Computed values

crystal	symmetry	system	functional	remark	result	expt.
delafossite CuScO2	R-3m	at 6 GPa	DFT (PBEsol)	-	calculated band gap 0.00 eV	CuScO2 (3-layer polytype, R-3m) at ambient pressure: optical gap 3.88 eV (powder, UV-vis absorption spectra)
α-MnTe	P6_3/mmc	-3% biaxial (0001) strain at constant perpendicular cell length	SCAN	-	net moment 0.00 μB/atom	-
ordered MoS1.5Se0.5	P2_1/m	+1% uniaxial deformation along [010]	GFN1-xTB (tight binding)	doubtful: it relaxed to a cell whose proportions differ from the given one's by over 8%	volume 18.6 Å³/atom	-
high quartz (SiO2)	-	+3% isotropic strain within the (11-20) plane	DFT-LDA	-	mean electron mass 0.53 m_e	SiO2 (amorphous): electron mass 0.5 m_e (film, tunnelling effective mass, thermally grown thin oxide, Fowler-Nordheim tunnelling)
C11b WSi2	-	-	r2SCAN meta-GGA	without LO-TO splitting	top optical phonon 457 cm-1	WSi2 (I4/mmm): highest zone-centre phonon 450 cm⁻¹ (film, Raman scattering)
Al4PSb3	Pmm2	-	PBE0	-	calculated smallest direct gap 1.990 eV	-
Sr2MnS4	I4/mmm	+2.4% biaxial strain in the (001) plane	WC	-	calculated band gap 0.00 eV	-
As2Se3	-	2D sheet	RPBE+D3	-	calculated smallest direct gap 0.918 eV	-